berndtite (SnS₂) [No. 164]
functional: r2SCANh
remark: of the electrons alone, at long wavelengths
refractive index: 2.41
birefringence: 0.594
measured: refractive index = 2.16 (at 589 nm, least principal value), size of the birefringence = 0.69 (CdI2 type, single crystal, at 690 nm)

Co₃S₄ [No. 227]
functional: B3LYP
remark: in its own antiferromagnetic order
net moment: 0.0 μB/atom

tetragonal CsAuCl₃ perovskite
functional: PBEsol
calculated least direct gap: 0.58 eV

B2 HfRh
functional: OFR2
net moment: 0.0 μB/atom

Hg₃Se₂Br₂ [No. 12]
functional: B3LYP
remark: it relaxed far from the starting structure
energy of formation: -0.4 eV/atom

double perovskite Ba₂MgWO₆ [No. 225]
functional: B3LYP
lattice constant a: 8.184 Å
measured: a = 8.098 Å

Mn2SiO4 [Pnma]
functional: MS2
bulk modulus: 129 GPa
measured: bulk modulus = 128 GPa (298 K, isothermal)

marcasite-type FeSe₂
functional: PBEsol
net moment: 0.0 μB/atom